Compound & Symmetry & Case & Functional & Remark & Result & measured \\
\hline
Co8CuW2Ti & P3m1 & - & MACE-MPA-0 (machine-learned potential) & without LO-TO splitting & highest zone-center phonon frequency 337 cm⁻¹ & - \\
V12GeAs3 & Fm-3 & - & PET-MAD-S 1.6 (machine-learned potential) & - & formation energy -0.49 eV per atom & - \\
CdZn2Te3 & Cmc2_1 & - & SevenNet-0+D3(BJ) (machine-learned potential) & - & bulk modulus 45 GPa & - \\
barium hexafluororhodate(IV) (BaRhF6) & R-3m & - & GGA-PBEsol & - & density of states within about 0.2 eV of the Fermi level 0.884 states/eV per atom; spin polarisation near the Fermi level -97.16 %; largest spin moment on one atom 0.662 μB & - \\
Sn2HfSSe5 & P3m1 & - & rVV10 & - & theoretical band gap 0.40 eV & - \\
GaYBr6 & Fm-3m & - & DFT-LDA & - & shear modulus (Hill average) 17.74 GPa; Young's modulus (Hill average) 46.10 GPa; elastic constant C11 88.27 GPa; elastic constant C12 13.35 GPa; elastic constant C44 10.19 GPa & - \\
Fe6Hf2B & Fm-3m & - & vdW-DF2 & - & density of states within about 0.2 eV of the Fermi level 1.642 states/eV per atom; spin polarisation near the Fermi level -47.65 %; largest spin moment on one atom 0.903 μB & - \\
AuZrSb & Pnma & - & DFT-LDA & doubtful: it includes the strain energy of another functional's geometry & formation energy -0.43 eV per atom & - \\
Rh2UGe2 & Fmmm & - & HSE & - & net magnetic moment 0.00 μB per atom & - \\
CdLiCsF6 & P-31c & - & GGA-PBEsol & - & formation energy -1.92 eV per atom & - \\
K2TeAt6 & I4/m & - & PET-MAD-S 1.6 (machine-learned potential) & - & lowest optical phonon at the zone centre (negative if imaginary) 13.51 cm⁻¹ & - \\
W3MoPb6O18 & R3 & - & r²SCAN & - & hole mass (harmonic mean over directions) 1.240 m_e & - \\
MgCdSTe & I-4m2 & - & r²SCAN & - & formation energy -0.86 eV per atom & - \\
zinc tungstate (ZnWO4) & P2/c & - & GGA-PBEsol & - & lattice constant a 4.671 Å; lattice constant b 5.717 Å; lattice constant c 4.927 Å; density 7.905 g/cm³; mean distance to the nearest neighbour 1.881 Å; β of the conventional cell 90.61 ° & a = 4.689 Å (single crystal, 293 K, single-crystal X-ray diffraction, on the paper's own axes), density = 7.872 g/cm³ (wolframite, 298 K, X-ray diffraction) \\
AgCu7O4 & C2/m & - & vdW-DF-cx & - & hole mass (harmonic mean over directions) 0.784 m_e & - \\
Ta2PdO6 & P-42_1m & - & SevenNet-0 (machine-learned potential) & - & volume 12.3 Å³ per atom & - \\
Co3Cu2 & R-3m & - & GGA-PBEsol & - & net magnetic moment 0.96 μB per atom & - \\
Ni5GaP & P4/mmm & on the lattice of Pd5GaP & r²SCAN & - & bulk modulus 34 GPa & - \\
Ti2PSe2 & R-3m & - & rev-vdW-DF2 & - & formation energy -1.19 eV per atom & - \\
B2 HfNi & - & - & GGA-PBEsol & - & density of states within about 0.2 eV of the Fermi level 0.884 states/eV per atom; mean Fermi velocity 4.917 10⁵ m/s; energy relative to the P31m structure 3.220 meV/atom & - \\
tantalum diselenide (TaSe2) & Fmm2 & +2% biaxial strain in the (010) plane, other dimensions held & HSE06+D3(BJ) & - & density of states within about 0.2 eV of the Fermi level 0.639 states/eV per atom; mean Fermi velocity 3.387 10⁵ m/s; energy relative to the unstrained cell 11.97 meV/atom; mean in-plane stress, positive in tension 4.523 GPa & - \\
GaBN2 & P-4m2 & +1% uniaxial strain along [110] & SCAN+rVV10 & doubtful: the result may have an error that comes from the set-up or the analysis & mean electron effective mass 0.46 electron masses & - \\
CdZnNi8Mg6 & Cmmm & - & r²SCAN & - & formation energy -0.11 eV per atom & - \\
Ba3CaLa2N4 & Pm & at 3 GPa & r²SCAN & - & lattice constant a 6.479 Å; lattice constant b 3.735 Å; lattice constant c 10.19 Å; density 5.408 g/cm³; mean distance to the nearest neighbour 2.572 Å; shortest distance from La to its first shell of neighbours 2.587 Å & - \\